Calculated properties

r2SCAN0 gives the magnesium cadmium mercury telluride Mg$_2$CdHgTe$_4$ (Pm) a volume per atom of 34.2 Å³ per atom. MACE-MPA-0 (machine-learned potential) predicts that the yttrium chromium indium nitride Y$_6$Cr$_2$InN$_3$ (C2/m) (remark: not the ground state) has a volume per atom of 20.3 Å³ per atom. DFT (r2SCAN) predicts that the aluminum gallium sulfide AlGaS$_3$ (Cc) has a volume per atom of 21.9 Å³ per atom. PET-OMat-S+D3(BJ) (machine-learned potential) predicts that S3 Se5 Zn8 (R3m) has a volume per atom of 21.4 Å³ per atom. rMS-RPBEl gives Y8Si5C (I-4) a volume per atom of 23.6 Å³ per atom. r2SCAN+D3(BJ)-ATM gives the strontium barium oxide SrBaO$_4$ (C2/m) a volume per atom of 15.1 Å³ per atom. r2SCAN+SOC gives kotulskite (palladium monotelluride) (under uniaxial strain of -1.5% in the [0001] direction) a volume per atom of 21.6 Å³ per atom. As measured, unstrained PdTe (P63/mmc) has a volume of 21.17 Å³/atom (diffraction). mBEEF gives Ba2 Cd1 In2 Mg1 Pt4 (C222) a volume per atom of 23.5 Å³ per atom. rigid-ion Morse (force field) gives rhombohedral barium titanium oxide (R3m) (under uniaxial strain of +1.5% in the [11$\bar{2}$0] direction) (remark: doubtful) a volume per atom of 12.9 Å³ per atom. Experimentally, unstrained BaTiO3 (R3m) has a volume of 12.83 Å³/atom (diffraction). DFT (PBEsol) gives intermetallic MgCuPtZn$_3$ (Amm2) a volume per atom of 15.2 Å³ per atom. DFT (PBEsol) gives intermetallic PdAu (Cm) a volume per atom of 15.8 Å³ per atom. DFT (r2SCAN) gives the tin silicide SnSi (Amm2) a volume per atom of 27.2 Å³ per atom. DFT (r2SCAN) gives Ba4 Ge1 S5 (I4) a volume per atom of 31.3 Å³ per atom. PBEsol+D3(BJ) gives Ge1 S1 Tl2 (I$\bar{4}$2d) a volume per atom of 28.8 Å³ per atom. rMS-RPBEl gives intermetallic BaLaZn$_2$Ga$_2$ (P$\bar{3}$m1) a volume per atom of 25.8 Å³ per atom. vdW-DF-cx gives BaCaN12 (Pm) a volume per atom of 14.4 Å³ per atom. HSE03+SOC gives the lithium strontium gold oxide LiSr$_2$AuO$_4$ (P4/mmm) a volume per atom of 13.9 Å³ per atom. PBEsol+U predicts that S5 Te1 Zn6 (P3m1) has a volume per atom of 20.7 Å³ per atom. DFT (r2SCAN) gives intermetallic Sr$_3$MgAg$_2$ (P4/mmm) a volume per atom of 32.0 Å³ per atom. r2SCAN+rVV10 predicts that Cd1 Cu2 S2 Se2 Ti1 (Fmm2) has a volume per atom of 21.3 Å³ per atom. PET-MAD-S 1.6 (machine-learned potential) predicts that intermetallic TiPt$_2$ (Immm) has a volume per atom of 15.3 Å³ per atom. MACE-MPA-0+D3(BJ) (machine-learned potential) predicts that Bi2 Cl2 O1 Se1 (Cm) has a volume per atom of 24.7 Å³ per atom. DFT (PBEsol) predicts that Al1 As2 B3 P2 (P3m1) ((0001) biaxial strain, ε = -2%) has a volume per atom of 14.0 Å³ per atom. SevenNet-0 (machine-learned potential) gives intermetallic Ti$_5$Ga (Cmmm) (remark: doubtful: it relaxed to a cell whose proportions differ from the given one's by over 8%) a volume per atom of 16.7 Å³ per atom.